We ran HSE06 on β-Ga2Se3 and found that its mean bond length at the Se site for 2-fold coordination is 2.421 Å. We ran r2SCAN50 on SrIn2I4 (space group C2/m, #12) (-2.4% biaxial strain in the (010) plane) and found that its calculated bandgap energy is 4.7 eV. When SrPbS2 (space group R-3m, #166) is calculated with r2SCAN, the wavenumber of the lowest-lying optical phonon at the Brillouin zone centre (negative if imaginary) is 52.73 cm-1, the isotropic average of the lattice thermal conductivity tensor at 300 K is 1.765 W m-1 K-1, the κ_ph(300 K) perpendicular to the c axis is 1.809 W m-1 K-1, the c-axis phonon thermal conductivity κ_ph at T = 300 K is 1.676 W m-1 K-1 and the lattice thermal conductivity (κ_xx + κ_yy + κ_zz)/3 at 300 K with one isotope per element is 1.768 W m-1 K-1. We ran r2SCAN+D3(BJ) on GeBiTe2Se (space group C2, #5) (+0.5% biaxial strain in the (001) plane) and found that its energy difference ΔE with respect to the unstrained lattice is 0.369 meV atom⁻¹ and its mean in-plane stress (negative in compression) is 0.366 GPa. We ran r2SCAN on Ca4SSe3 (space group P4/mmm, #123) and found that its C33 is 121.1 GPa, its C44 is 30.85 GPa, its Poisson's ratio ν_H in the Hill approximation is 0.217, its polycrystalline longitudinal elastic wave velocity v_l is 5.457 km s⁻¹, its transverse acoustic velocity v_T in polycrystalline form is 3.280 km s⁻¹ and its θ_D from the mean sound velocity is 366.9 K. When MgZnSeTe (space group I212121) (at 8 GPa) is calculated with PBEsol, the calculated bandgap energy is 1.6 eV. When ScAl3N4 (space group Amm2, #38) (-1.6% uniaxial strain along [010]) is calculated with PBEsol, the energy difference ΔE with respect to the unstrained lattice is 2.030 meV atom⁻¹ and the longitudinal stress in uniaxial tension (+) or compression (−) is -3.560 GPa. We ran GFN1-xTB (tight binding) on diamond-cubic Ge (at 3 GPa) and found that its cell volume per atom is 23 A^3/atom. In the lab, Ge (Fd-3m) at ambient pressure shows a volume of 22.64 Å³/atom (298 K, diffraction). When NbS2 (space group R-3m, #166) (-1.5% biaxial strain in the (0001) plane) is calculated with LDA, the cell volume per atom is 18 A^3/atom. We ran vdW-DF2 on GeSi6C (space group P-42m) (on the lattice of SnSi6C) and found that its density of states within about 0.2 eV of the Fermi energy is 0.040 states/eV per atom. We ran r2SCAN on LaTaSi (space group P4/nmm, #129) (on the lattice of LaZrSi) (remark: doubtful: the average over energy may be far from the value at the Fermi level itself, and can even change the other way) and found that its density of states within about 0.2 eV of the Fermi energy is 0.817 states/eV per atom. When MgCd2Zn2S5 (space group Imm2, #44) (-1% biaxial strain in the (001) plane) is calculated with HSE06, the longest Cd–neighbour distance in the first coordination sphere is 2.528 Å and the strain perpendicular to the (001) plane is 1.271 %. We ran r2SCAN on NbO (space group P-6m2, #187) and found that its wavenumber of the lowest-lying optical phonon at the Brillouin zone centre (negative if imaginary) is 289.7 cm-1. When Rb2BaSnI6 (space group R3, #146) is calculated with rev-vdW-DF2 (remark: doubtful), the directional harmonic mean hole mass ⟨1/m_h*⟩⁻¹ is 1.591 mₑ. We ran r2SCAN+rVV10 on ZrNbMo4 (space group P-3m1, #164) and found that its cell volume per atom is 17 A^3/atom. We ran PBEsol on Na2HgSiSe4 (space group I-42m, #121) and found that its CBM effective mass is 0.17 mₑ. When Mg2CdZnTe3Se (space group Pmm2, #25) is calculated with HSE06, the cell volume per atom is 31 A^3/atom. When Sc2CuAgSe4 (space group Cm) (at 3 GPa) is calculated with HSE06, the calculated bandgap energy is 1.7 eV. When Mo3Se2Te4 (space group P3m1, #156) is calculated with r2SCAN+rVV10, the cell volume per atom is 25 A^3/atom. We ran PBEsol on Mg4RhPd2Au (space group R-3m) (-1% uniaxial strain along [0001]) and found that its calculated bandgap energy is 0.0 eV. We ran SevenNet-0 (machine-learned potential) on Li2GeSe2Te (space group Imm2, #44) (+3% biaxial strain in the (001) plane, other dimensions held) and found that its energy difference ΔE with respect to the unstrained lattice is 7.407 meV atom⁻¹ and its mean in-plane stress (negative in compression) is 1.422 GPa. When MnFe2Al3 (space group P4/mmm) is calculated with rev-vdW-DF2, the formation enthalpy is -0.3 eV/atom. When InCu3O2 (space group R-3m, #166) (at 15 GPa) is calculated with OFR2, the calculated bandgap energy is 0.0 eV. When Sc6PdAuIn4 (space group I4/mmm, #139) is calculated with PET-MAD-S 1.6 (machine-learned potential), the formation enthalpy is -0.6 eV/atom.